Compound, Space group, System, experiment, Functional, Remark, Result
monoclinic ordered Ga₀.₅Al₀.₅N, Cm, +2% biaxial strain in the (100) plane, -, PBEsol, -, a 11.42 Å; b 3.210 Å; c lattice constant 7.606 Å; density 4.628 g/cc; average nearest-neighbor distance ⟨d_NN⟩ 1.919 Å; shortest bond length from N to its first coordination sphere 1.894 Å
Cs2S3, Cmc21, -, -, HSEsol, -, calculated band gap E_g 2.40 eV
β-LiAl, -, -, -, PBE, -, average volume per atom 16.0 Å^3/atom
MoS₂, -, 2D slab, -, r2SCAN, -, E_vac − E_CBM 4.45 eV
monoclinic ordered Sn₀.₂₅Ge₀.₇₅Te, Cm, -1% biaxial strain in the (001) plane, -, PBEsol, doubtful: this method may have relaxed the cell to another structure than the given one, E_strain 1.085 meV atom⁻¹; mean biaxial stress (tension positive) -0.468 GPa
In4NAsSb2, R3m, -, -, MACE-MPA-0 (machine-learned potential), -, average volume per atom 29.1 Å^3/atom
Pb2SnO4, P42/mbc, -2.4% biaxial strain in the (100) plane, -, PBE, -, average volume per atom 18.1 Å^3/atom
monoclinic SrSn₂O₃, P2₁/m, -, -, HSE06@PBE, -, calculated smallest valence-to-conduction band gap at the same k-point 2.568 eV
trigonal ordered In₀.₅Ga₀.₅N, P3m1, at 2 GPa, -, PBE, -, average volume per atom 13.6 Å^3/atom
orthorhombic GaAl₂PAs₂, Imm2, -, -, PBE, -, formation energy -0.47 eV atom⁻¹
FeAl2O4, Fd-3m, "+2% uniaxial strain along [110], other dimensions held", -, PBE, -, magnetic moment 0.00 μB/atom
orthorhombic CdMg₃Sn₂O₈, Imm2, +2.25% shear strain between [010] and [100], -, PBEsol, -, electron effective mass m* 0.26 m_0
trigonal TiSSe, P3m1, on the lattice of HfSSe, -, PBE, -, calculated band gap E_g 0.18 eV
cubic LiCaPb₂, F4̄3m, on the lattice of LiCaIn2, -, PBEsol, -, average DOS within approximately ±0.2 eV of the Fermi level 0.385 states/eV per atom; Fermi-surface average of v_F 6.109 10⁵ m/s
TaVS5, P21/m, -, -, r2SCAN, -, electron effective mass m* 2.08 m_0
Ni6AuCu2Sn3, P-3m1, +1% biaxial strain in the (0001) plane, -, PW91, -, average DOS within approximately ±0.4 eV of the Fermi level 0.552 states/eV per atom
orthorhombic TaSiCSn, Pmm2, -1.5% uniaxial strain along [001], -, PBEsol, -, average DOS within approximately ±0.2 eV of the Fermi level 0.651 states/eV per atom
monoclinic Mg₂InAl₃O₈, Cm, -2.4% biaxial strain in the (100) plane, -, PBEsol, -, average volume per atom 10.2 Å^3/atom
Nb2MoWFe8, P3m1, -, -, PBEsol, doubtful, "density 10.45 g/cc; average nearest-neighbor distance ⟨d_NN⟩ 2.436 Å; a 4.665 Å; c lattice constant 7.691 Å; ⟨d_NN⟩ (Nb site, 16-fold coordination) 2.772 Å"
Nb4Co7Cu, P2/m, "+1.5% uniaxial strain along [001], other dimensions held", -, PBE, -, average nearest-neighbor distance ⟨d_NN⟩ 2.500 Å; shortest bond length from Nb to its first coordination sphere 2.759 Å; longest Nb bond length in the first coordination shell 3.011 Å
h-BN, P6₃/mmc, +0.5% uniaxial strain along [1-100], "unstrained BN (hexagonal layered, P63/mmc): band gap 6.08 eV (two-photon excitation spectroscopy)", PBE0, -, calculated band gap E_g 5.50 eV
Ga₂Te₂Se, -, 2D slab, -, HSE06, -, calculated smallest valence-to-conduction band gap at the same k-point 1.451 eV
trigonal Bi₃Sb₃Te₄Se₂, P3m1, -, -, optB88-vdW, doubtful: it includes the strain energy of another functional's geometry, formation energy -0.16 eV atom⁻¹
ferrite (Fe), -, "+3% biaxial strain in the (001) plane, other dimensions held", -, EAM (force field), -, E_strain 24.87 meV atom⁻¹; mean biaxial stress (tension positive) 10.78 GPa
monoclinic ordered Ge₀.₁₂₅Si₀.₈₇₅, Pm, +2.4% uniaxial strain along [001], -, GFN1-xTB (tight binding), without LO-TO splitting, highest optical phonon frequency at Γ 434 cm-1
Pt3Cd3AlAs, Pmm2, -, -, PBEsol, -, formation energy -0.32 eV atom⁻¹
tetragonal InBSb₂, P4̄m2, -, -, LDA, -, bulk modulus B_0 66 GPa
TaBGe2, R3m, -, -, PET-OMat-S (machine-learned potential), -, average volume per atom 16.3 Å^3/atom
monoclinic Ta₂S₅, C2/m, -, -, r2SCAN, -, average volume per atom 30.0 Å^3/atom
tetragonal Ba₂TiZrO₆, P4/mmm, -, -, r2SCAN, -, calculated smallest valence-to-conduction band gap at the same k-point 2.780 eV
rhombohedral YLu₂ScO₆, R3, -1% biaxial strain in the (11-20) plane, -, r2SCAN, -, calculated smallest valence-to-conduction band gap at the same k-point 4.686 eV
orthorhombic ordered TaW₀.₅Mo₁.₅, Amm2, -, -, PW91, -, calculated band gap E_g 0.00 eV